DFT (PBEsol) run on trigonal CaYZn2Ga2 (space group P-3m1, #164), under biaxial strain of +2% in the (0001) plane finished: mean atomic volume = 20.7 Å3/atom
DD-RSH-CAM run on cubic Pb2AlNbO6 (space group Fm-3m, #225), uniaxial ε_[110] = +2.4%, ε⊥ = 0 finished: theoretical minimum vertical band gap = 4.620 eV
HSE06 hybrid DFT run on orthorhombic FePd3Au (space group Cmcm, #63) finished: formation enthalpy = -0.28 eV atom⁻¹
DFT-LDA run on LiIn2Te3I (space group Cm) (remark: doubtful: it includes the strain energy of another functional's geometry) finished: formation enthalpy = -0.54 eV atom⁻¹
r2SCAN meta-GGA run on tetragonal Hg4SSeTe2 (space group I-4, #82), +2.4% biaxial strain parallel to (100), zero out-of-plane strain finished: ⟨dNN⟩ = 2.709 Å, shortest Hg–neighbor distance in the first coordination shell = 2.634 Å, largest Hg–ligand distance in the first coordination shell = 2.888 Å
EAM (force field) run on rhombohedral Pd3Pt2Fe3 (space group R-3m, #166) (remark: not the ground state) finished: G_VRH = 25.14 GPa, VRH-averaged elastic modulus E = 72.31 GPa, c11 = 264.3 GPa, c12 = 179.0 GPa, c13 = 143.4 GPa, c33 = 290.9 GPa
GW (G₀W₀@HSE06) run on trigonal Ga2In4P5As (space group P3m1, #156) finished: theoretical minimum vertical band gap = 1.149 eV
PBEsol+U+D3(BJ) run on monoclinic CuAgSbO3 (space group Pc, #7) finished: theoretical band gap = 1.37 eV
DFT (PBEsol) run on tetragonal CsRbZn2Bi2 (space group P4mm, #99) finished: bulk modulus B = 17 GPa
HSE06 hybrid DFT run on orthorhombic Pb2Zn2S3Te (space group Amm2, #38), at p = 3 GPa finished: a-axis length = 4.041 Å, lattice parameter b = 8.958 Å, length of lattice vector c = 11.65 Å, ρ = 6.054 g/cc, ⟨dNN⟩ = 2.509 Å, shortest Pb–neighbor distance in the first coordination shell = 2.759 Å
r²SCAN+SOC run on monoclinic ZrRuSi (space group P21/m, #11) finished: theoretical band gap = 0.00 eV [measured: ZrRuSi (Fe2P type, P-62m): band gap 0 eV (a metal, no gap)]
DFT (PBEsol) run on WMo3VC5 (space group Amm2) finished: density of electronic states g(E) within roughly 0.2 eV on either side of the Fermi level = 0.388 states/eV per atom
rev-vdW-DF2 run on 2H-NbS2 (space group P63/mmc, #194), uniaxial ε_[11-20] = +2%, ε⊥ = 0 finished: density of electronic states g(E) within roughly 0.2 eV on either side of the Fermi level = 0.936 states/eV per atom, strain energy per atom = 3.816 meV atom⁻¹, tension-positive uniaxial stress = 3.400 GPa
optB86b-vdW run on rhombohedral MgLa4Ag2Zn (space group R-3m, #166) finished: density of electronic states g(E) within roughly 0.2 eV on either side of the Fermi level = 1.179 states/eV per atom
HISS run on L12 Pt3Ge finished: c44 = 69.75 GPa, Poisson's ratio (Voigt–Reuss–Hill average) = 0.393, vL (polycrystal) = 4.186 km/s, polycrystalline transverse sound velocity = 1.758 km/s, Debye temperature from elastic wave velocities = 240.6 K
r2SCAN meta-GGA run on orthorhombic Cu4CdHgSn2Te8 (space group Amm2, #38), at p = 4 GPa finished: largest Cu–ligand distance in the first coordination shell = 2.524 Å, ΔV/V = -6.724 %
TASK run on hexagonal GaBN2 (space group P-6m2, #187), at p = 4 GPa finished: electron effective mass = 0.54 m0
HSE06@PBE run on anatase-type ZrO2 finished: theoretical band gap = 5.87 eV [measured: ZrO2 (phase not stated): band gap 5.8 eV (indirect)]
MS2 run on V2W7 (space group P-3m1) (remark: doubtful: it includes the strain energy of another functional's geometry) finished: formation enthalpy = -0.10 eV atom⁻¹
B1WC run on orthorhombic BaSi2 (space group Pnma), +1.5% biaxial strain in the (010) plane, other dimensions held finished: theoretical minimum vertical band gap = 1.726 eV [measured: BaSi2 (Pnma): smallest direct gap 1.39 eV (film, 500 nm, 295 K, direct absorption edge from photocurrent spectrum)]
PET-OMat-S (machine-learned potential) run on monoclinic Ti4Ir2Si3Ge (space group Cm, #8) finished: bulk modulus B = 170 GPa
MACE-MPA-0 (machine-learned potential) run on hexagonal MgSc2N (space group P63/mmc, #194), under biaxial strain of -3% in the (0001) plane finished: strain energy per atom = 20.56 meV atom⁻¹, average in-plane normal stress (+ tensile, − compressive) = -6.355 GPa
r2SCAN meta-GGA run on tetragonal MnZn2InN (space group P4/mmm, #123), same cell size and shape as MnCo2InN finished: magnetization M = 0.60 μB/atom
DFT (PBEsol) run on monoclinic Cu3AgCd2Si2Se4Te4 (space group C2, #5) finished: formation enthalpy = -0.22 eV atom⁻¹